DFT results

As measured, GeO2 (P42/mnm) has a volume of 9.22 Å³/atom (diffraction).
Q: What does PET-MAD-S 1.6+D3(BJ) (machine-learned potential) give for GeO₂ (C222₁)?
A: The volume is 15.7 Å³ per atom.

Task: estimate the PBE result for Ti₂ZrTaSi₄ (Pm).
Answer: DOS within ~0.2 eV of EF 0.461 states/eV per atom

Q: What does LDA give for W₃MoSe₈ (P6̄m2)?
A: The calculated band-gap energy is 0.78 eV.

In the lab, CoFe (Pm-3m) shows a volume of 11.66 Å³/atom (diffraction).
Q: What does PBEsol give for α′-CoFe?
A: The volume is 11.1 Å³ per atom.

In the lab, ZnS (F-43m) shows a formation enthalpy of -205.98 kJ/mol (298 K, more stable of two crystalline forms).
Q: What does PBE give for hexagonal ZnS (starting prototype: wurtzite) (remark: doubtful: it includes the strain energy of another functional's geometry)?
A: The E_form is -0.79 eV per atom.

When SiO2 (P42/mnm) at ambient pressure is measured, the optical gap is 8.75 eV (single crystal, 290 K, optical absorption threshold).
Task: estimate the HSEsol result for alpha-quartz SiO2 (P3221) (at 4 GPa).
Answer: calculated Eg (direct) 8.170 eV

In experiments on unstrained Si3N4 (P31c), the volume is 10.49 Å³/atom (diffraction).
Task: estimate the GFN1-xTB (tight binding) result for alpha-Si₃N₄ (P31c) (biaxially strained by -0.5% in the (101̄0) plane).
Answer: volume 11.4 Å³ per atom

Task: estimate the PET-MAD-S 1.6 (machine-learned potential) result for InGaNSb (Cm).
Answer: E_form 0.35 eV per atom

Q: What does CHGNet 0.3.0 (machine-learned potential) give for GeSi7 (Amm2) (-0.5% uniaxial strain along [001])?
A: The softest optical mode frequency at q = 0 (negative if unstable) is 94.28 cm-1.

Q: What does PBE give for TaCr2MoN4 (Pmm2)?
A: The DOS within ~0.2 eV of EF is 0.489 states/eV per atom.

In the lab, unstrained GaN (P63mc) shows a band gap of 3.39 eV (bulk).
Task: estimate the PBEsol result for wurtzite GaN (P63mc) (-1% biaxial strain in the (0001) plane).
Answer: calculated band-gap energy 1.94 eV

Task: estimate the r2SCAN+D3(BJ) result for Sn5MgO6 (P4mm).
Answer: crystallographic density Dx 5.713 g/cm^3, mean nearest-neighbour distance 2.154 Å, cell length a 3.820 Å, lattice parameter c 14.22 Å and average Mg-site bond length (4 nearest neighbors) 1.962 Å

Experimentally, Cu (Fm-3m) has a shear modulus of 44 GPa (fcc), a Young's modulus of 123 GPa (approximate), a C11 of 169 GPa and a C12 of 123 GPa (fcc, single crystal, 298 K).
Q: What does PBE give for fcc Cu?
A: The DOS at the Fermi level is 0.306 states/eV per atom, the mean Fermi velocity ⟨vF⟩ is 10.92 10⁵ m/s, the Voigt–Reuss–Hill shear modulus is 50.48 GPa, the modulus of elasticity (Hill average) is 135.1 GPa, the elastic stiffness c11 is 174.0 GPa and the elastic stiffness c12 is 122.0 GPa.

Q: What does PBEsol give for CuSe (P4₂/mmc)?
A: The DOS within ~0.2 eV of EF is 0.341 states/eV per atom and the mean Fermi velocity ⟨vF⟩ is 7.431 10⁵ m/s.

In experiments on NiSi (Pnma), the volume is 12.10 Å³/atom (diffraction).
Task: estimate the GFN1-xTB (tight binding) result for NiSi (Fm3̄m).
Answer: volume 14.5 Å³ per atom

Task: estimate the PBEsol result for MnFePtAl (F4̄3m).
Answer: bulk modulus B 213 GPa

Task: estimate the PBEsol result for Sr₂GaTaN₄ (P4mm).
Answer: cell length a 3.894 Å, lattice parameter c 7.872 Å, crystallographic density Dx 6.705 g/cm^3 and mean nearest-neighbour distance 2.082 Å

Task: estimate the PBEsol result for SnGeSSe (P3m1).
Answer: bulk modulus B 29 GPa

Experimentally, Ga2O3 (C2/m) has a formation enthalpy of -1080 kJ/mol (298 K).
Task: estimate the PBEsol result for alpha-Ga₂O₃ (R3̄c).
Answer: E_form -1.96 eV per atom

Task: estimate the PBEsol result for Ta₂S₅ (Pmmn).
Answer: Voigt–Reuss–Hill shear modulus 10.19 GPa, modulus of elasticity (Hill average) 26.29 GPa, νH 0.290, polycrystalline longitudinal sound velocity 2.725 km/s and transverse elastic wave velocity in the polycrystal 1.481 km/s

In experiments on unstrained CdS (sphalerite, F-43m), the band gap is 2.42 eV (298 K).
Task: estimate the HSEsol result for zincblende CdS (F4̄3m) (+4.5% shear deformation between [001] and [110]).
Answer: calculated Eg (direct) 1.938 eV

Q: What does SCAN give for Ga₆NP₃Sb₂ (P3m1) (remark: doubtful)?
A: The DOS within ~0.4 eV of EF is 0.068 states/eV per atom.

Task: estimate the SevenNet-0 (machine-learned potential) result for rhombohedral Sb (R3̄m) (biaxially strained by -2% in the (0001) plane).
Answer: softest optical mode frequency at q = 0 (negative if unstable) 104.1 cm-1

Q: What does PBEsol give for Sc₂GaAlSe₆ (R3)?
A: The crystallographic density Dx is 4.827 g/cm^3, the mean nearest-neighbour distance is 2.572 Å, the cell length a is 6.511 Å, the lattice parameter c is 18.56 Å and the average Se-site bond length (4 nearest neighbors) is 2.633 Å.

Q: What does PBEsol give for TaNbO₄ (Pmmm) (at 3 GPa)?
A: The DOS within ~0.4 eV of EF is 0.423 states/eV per atom.

Q: What does PBEsol give for KLaHfTiO₆ (F4̄3m) (at 4 GPa)?
A: The volume is 12.4 Å³ per atom.

Task: estimate the LDA result for Sn3Ge2 (P4/mbm) (+1% uniaxial strain along [110]).
Answer: DOS within ~0.2 eV of EF 0.471 states/eV per atom, ΔE vs. the undeformed cell 0.381 meV/atom and σ (uniaxial, tension positive) 0.438 GPa

Q: What does PBEsol give for CsCl-type RuSi (Pm3̄m) (uniaxially strained by -3% along [110])?
A: The volume is 12.3 Å³ per atom.

Task: estimate the MACE-MPA-0 (machine-learned potential) result for PbSrHf₂O₆ (Pmm2).
Answer: softest optical mode frequency at q = 0 (negative if unstable) 38.18 cm-1

Q: What does PBE give for Mg₂SSe (P3m1) (at 2 GPa)?
A: The conduction-band effective mass is 0.24 m_0.

Q: What does MACE-MPA-0 (machine-learned potential) give for SnGe₃Si₈ (P3m1) (remark: without LO-TO splitting)?
A: The highest phonon wavenumber at q = 0 (without LO–TO splitting) is 414 cm-1.

Q: What does PBE+D3(BJ) give for RbAlPBr (Cc) (biaxially strained by +1% in the (100) plane)?
A: The volume is 31.3 Å³ per atom.